Calculated properties

AgCu2NbSe4(001) surface (space group No. 111) was studied in r2SCAN meta-GGA, where its ionization potential equals 4.49 eV.

Ag2MgSiTe4(001) surface (space group No. 121) was studied in r²SCAN+rVV10, where its ionization potential equals 5.17 eV.

K2MnSe2(010) surface (space group No. 72) was studied in r2SCAN meta-GGA, where its ionization potential equals 3.59 eV.

Sr3Cu2O4Cl2(001) surface (space group No. 139) was studied in r2SCAN meta-GGA, where its ionization potential equals 5.64 eV.

Within r²SCAN+rVV10, CaF2(111) surface (space group No. 225) is found to have an ionization potential of 8.53 eV. As measured, CaF2 (Fm-3m) has an ionisation energy of 11.96 eV (printed as work function, Fermi energy plus half the gap).

PrAuTe2(110) surface (space group No. 57) was studied in r²SCAN+rVV10 (remark: 4f levels left out), where its ionization potential equals 5.27 eV.

ordered Mg0.2Zn0.8Te(120) surface (space group No. 82) was studied in r²SCAN+rVV10, where its ionization potential equals 5.53 eV.

MgGeO3(021) surface (space group No. 61) was studied in r2SCAN meta-GGA, where its ionization potential equals 7.30 eV.

Within r2SCAN meta-GGA, monoclinic Rb2MoO4(001) surface is found to have an ionization potential of 6.62 eV.

The (11-20) surface of MgZnSeS (space group P3m1) was studied in r2SCAN meta-GGA, where its ionization potential equals 6.18 eV.

Within r²SCAN+rVV10, the (01-11) surface of Th2N2S (space group P-3m1) is found to have an ionization potential of 4.55 eV.

chalcopyrite ZnSnP2(110) surface (space group No. 122) was studied in r²SCAN+rVV10, where its ionization potential equals 5.38 eV. Experiment gives ZnSnP2 (I-42d) an ionisation energy of 5.2 eV.

BaNb2O6(100) surface (space group No. 51) was studied in r2SCAN meta-GGA, where its ionization potential equals 6.08 eV.

GeSiTe3(100) surface (space group No. 14) was studied in r²SCAN+D4, where its ionization potential equals 5.09 eV.

Within r2SCAN meta-GGA, Cs4IrO5(100) surface (space group No. 79) is found to have an ionization potential of 1.00 eV.

orthorhombic Ca3AsN(100) surface was studied in r²SCAN+rVV10, where its ionization potential equals 2.10 eV.

The (0001) surface of TlBiSe2 (space group R-3m) was studied in r²SCAN+rVV10, where its ionization potential equals 4.32 eV.

Within r²SCAN+rVV10, Ba2Cd2As3(10-1) surface (space group No. 12) is found to have an ionization potential of 3.39 eV.

Within r2SCAN meta-GGA, LiBeBO3(010) surface (space group No. 14) is found to have an ionization potential of 6.85 eV.

The (011) surface of gamma-Zn3(PO4)2 (space group P21/c) was studied in r2SCAN meta-GGA, where its ionization potential equals 7.55 eV.

Within r²SCAN+rVV10, Ga2TeS2(010) surface (space group No. 9) is found to have an ionization potential of 4.99 eV.

The (100) surface of MgCdO2 (space group Pna21) was studied in r2SCAN meta-GGA, where its ionization potential equals 5.69 eV.

Within r²SCAN+rVV10, Pd3P2S8(0001) surface (space group No. 164) is found to have an ionization potential of 6.65 eV.

Within r²SCAN+rVV10, the (001) surface of GaAl3O6 (space group P-1) is found to have an ionization potential of 7.21 eV.